{"formula": "NiCr3O6", "sg": "C2/m", "xc": "r²SCAN+U", "net moment [μB/atom]": 1.00}
{"formula": "CaPb2SnTe4", "sg": "P4/mmm", "xc": "r²SCAN with spin-orbit coupling", "inversion energy by r2SCAN (negative if inverted) [eV]": -0.41}
{"formula": "In2GeO2", "sg": "Immm", "xc": "DFT (r2SCAN)", "volume [Å³/atom]": 18.5}
{"formula": "HoCu4Au", "sg": "F-43m", "xc": "DFT (r2SCAN)", "volume [Å³/atom]": 14.5}
{"formula": "LiCaB3As", "sg": "I4/mmm", "xc": "r²SCAN+rVV10", "volume [Å³/atom]": 13.6}
{"formula": "KVTe2", "sg": "Cmcm", "xc": "DFT (r2SCAN)", "remark": "the magnetic order is undecided", "net moment [μB/atom]": 0.52}
{"formula": "Rh2O3(II)-type Fe2O3(100) slab", "lab value": "Fe2O3 (R-3c): mean surface energy 1.357 J/m²", "xc": "DFT (r2SCAN)", "surface energy [J/m2]": 1.05}
{"formula": "NaBaTaReO6", "sg": "P4/nmm", "xc": "hybrid DFT (HSE06)", "calculated least direct gap [eV]": 1.05, "density [g/cm³]": 8.14, "energy above competing phases [meV/atom]": 28}
{"formula": "BiGaO2", "sg": "P-1", "xc": "r²SCAN+rVV10", "density [g/cm³]": 8.10, "energy above competing phases [meV/atom]": 93, "cohesive energy [eV/atom]": 4.36, "states at Fermi level [per eV per atom]": 0.06}
{"formula": "epidote (Ca2FeAl2Si3O12(OH))", "xc": "r²SCAN+U", "net moment per magnetic atom with spins free to turn [μB]": 0.00}
{"formula": "AlRhS3", "sg": "P2_1/m", "xc": "r²SCAN+rVV10", "volume [Å³/atom]": 17.4}
{"formula": "Na2AuInAs2", "sg": "P2_1/m", "xc": "r²SCAN+rVV10", "bulk modulus [GPa]": 39}
{"formula": "HoNiPb5", "sg": "P4/mmm", "xc": "a learned potential, on a structure that the potential relaxed and DFT didn't", "volume by a learned potential, on a structure that it relaxed and DFT didn't [Å³ per atom]": 26.45, "formation energy by a learned potential, on a structure that it relaxed and DFT didn't [eV per atom]": -0.030, "energy above rivals by a learned potential, on a structure that it relaxed and DFT didn't [meV per atom]": 201}
{"formula": "BiMnSiO5", "sg": "C2/c", "xc": "DFT (r2SCAN)", "net moment [μB/atom]": 0.00}
{"formula": "CaSn2", "sg": "P6_3/mmc", "xc": "r²SCAN+rVV10", "shear modulus [GPa]": 22, "Young's modulus [GPa]": 56}
{"formula": "SrMoC", "sg": "Pmmn", "xc": "DFT (r2SCAN)", "energy of formation [eV/atom]": -0.06}
{"formula": "Ni2Pd5Zn", "sg": "I4/mmm", "case": "double counting: fixed, kelvin: 600", "xc": "PBEsol+DMFT at 600 K with a fixed double counting", "magnetic ions' share of the states at the poorer edge of the gap by DMFT, taken as 0 if there is no gap or a wide band sets it [%]": 0.00}
{"formula": "anti-CdCl2-type Cs2O(01-18) slab", "sg": "R-3m", "xc": "DFT (r2SCAN)", "surface energy [J/m2]": 0.12}
{"formula": "MgZn2Se3(010) slab", "sg": "Cc", "xc": "DFT (r2SCAN)", "surface energy [J/m2]": 0.45}
{"formula": "LaBeGa", "sg": "P-6m2", "xc": "DFT (r2SCAN)", "largest atomic moment [μB]": 0.10, "magnetisation [T]": 0.07, "size of the spin polarisation at Fermi level [%]": 45}
{"formula": "YSc4N5", "sg": "P63/mmc", "xc": "DFT (r2SCAN)", "volume [Å³/atom]": 14.2}
{"formula": "BaMgSb2(301) slab", "sg": "Pnma", "xc": "r²SCAN+rVV10", "work function [eV]": 3.10}
{"formula": "BaCl2", "sg": "P4_2/mnm", "lab value": "BaCl2 (Fm-3m): volume 32.95 Å³/atom (diffraction)", "xc": "r²SCAN+rVV10", "volume [Å³/atom]": 39.1}
{"formula": "MoOCl2", "sg": "Immm", "xc": "constrained RPA (on r²SCAN's bands without spin)", "Hund's coupling J in the frontier d bands by constrained RPA [eV]": 0.27, "ratio of the cost of moving an electron between two ions to its orbitals' spread by hopping": 0.90, "ratio U/W of the frontier d bands by constrained RPA": 0.45, "repulsion U in the frontier d bands by constrained RPA [eV]": 3.1}